First-principles data

Q: What does PET-OMat-S (machine-learned potential) give for Al3AsP2 [P3m1]?
A: The G_Hill is 44.13 GPa, the Young's modulus (Voigt–Reuss–Hill average) is 111.1 GPa, the elastic stiffness c11 is 143.6 GPa, the elastic stiffness c12 is 47.72 GPa, the elastic stiffness c13 is 38.39 GPa and the elastic stiffness c33 is 153.5 GPa.

Q: What does DFT (LDA) give for Ga3AlP4 [P3m1] (+2% uniaxial strain along [0001], other dimensions held)?
A: The calculated band-gap energy is 1.24 eV.

Task: estimate the DFT (PBE) result for ZrRuSi2 [Pmc21].
Answer: mean atomic volume 16.1 Å3/atom

In experiments on unstrained RhSn (P213), the volume is 16.92 Å³/atom (diffraction).
Task: estimate the DFT (LDA) result for RhSn [P213] (+0.5% uniaxial strain along [110]).
Answer: mean atomic volume 16.6 Å3/atom

Task: estimate the HSE06+D3(BJ) result for GaAl3S6 [R3] (-0.8% biaxial strain in the (0001) plane).
Answer: calculated band-gap energy 2.76 eV

Task: estimate the revPBE result for Ti4VCN4 [Immm] (+1.6% biaxial strain in the (001) plane, other dimensions held).
Answer: calculated band-gap energy 0.00 eV

Task: estimate the DFT (LDA) result for InAlPSb [R3m] (+1% biaxial strain in the (0001) plane).
Answer: mean atomic volume 26.9 Å3/atom

Task: estimate the DFT (PBEsol) result for LaLuO3 [P3m1].
Answer: lowest optical phonon frequency at Γ (imaginary shown as negative) 100.0 cm-1 and average high-frequency dielectric constant 4.604

Task: estimate the revPBE result for WNi3GeSi3 [Pm].
Answer: DOS near EF (about ±0.2 eV) 0.403 states/eV per atom

Task: estimate the DFT (r2SCAN) result for Ga3As2P [I-4m2].
Answer: calculated lowest direct bandgap 1.377 eV

Task: estimate the DFT (PBEsol) result for ordered Cd0.5Zn0.5Se [P3m1].
Answer: effective mass of electrons 0.07 mₑ

Task: estimate the DFT (PBEsol) result for Mn2SSe [P-6m2].
Answer: net spin moment 0.00 μ_B/atom

Q: What does GW (G0W0@PBE) give for ZrGeO4 [P-4m2]?
A: The calculated band-gap energy is 2.01 eV.

Q: What does DFT (PBE) give for VN [P-6m2] (on the lattice of TaN) (remark: without LO-TO splitting)?
A: The highest optical phonon frequency at Γ is 370 cm-1.

Experimentally, ZnS (R3m) has a volume of 19.85 Å³/atom (15-layer polytype, diffraction).
Task: estimate the DFT (PBE) result for 15R-ZnS [R3m].
Answer: mean atomic volume 20.2 Å3/atom

Q: What does DFT (PBEsol) give for Pb2ZrTiO6 [Amm2] (remark: doubtful: it includes the strain energy of another functional's geometry)?
A: The energy difference ΔE with respect to the Pmm2 ordered configuration is 5.068 meV atom⁻¹.